DFT results

| Compound | Space group | experiment | Theory | Computed band gap [eV] |
|---|---|---|---|---|
| NaTeO₃F | P2₁/c | - | HSE | 4.19 |
| Sn₃Sc₄ | I4̄3d | - | r2SCAN+rVV10 | 0.00 |
| La5Sc3O12 | P-1 | - | HSE | 5.61 |
| Ta₂SrO₄ | Pbcm | - | HSE | 1.78 |
| CdCuGeO₄ | Imma | - | HSE | 2.70 |
| YTlTeSe | R3m | - | HSE | 1.40 |
| MoO₂ | I4/m | - | r2SCAN+U | 0.68 |
| Sn₁₆Zn₁₆O₄₇S | P1 | - | r2SCANh | 2.40 |
| wurtzite CuCl | P6₃mc | CuCl (sphalerite, F-43m): band gap 3.4 eV (4.2 K, direct) | HSE | 2.49 |
| AlAuTe₂ | I4̄2d | - | HSE | 1.13 |
| TlBO2 | Pnma | - | HSE | 3.79 |
| alpha-PbO2-type TiO₂ | - | TiO2 (Pbcn): band gap 3.18 eV (powder, nanostructure, valence-loss EELS and UV-VIS diffuse reflectance) | HSE | 4.24 |
| In8As7P | F-43m | - | HSE06 with spin-orbit coupling | 0.42 |
| Na₇EuGa₆AlGe₅O₂₄B₂H₈ | P1 | - | HSE | 2.05 |
| CuGaSi2O6 | C2/c | - | HSE | 3.92 |
| Sc2Al2Te5 | P63/mmc | - | r2SCAN+D4 | 0.00 |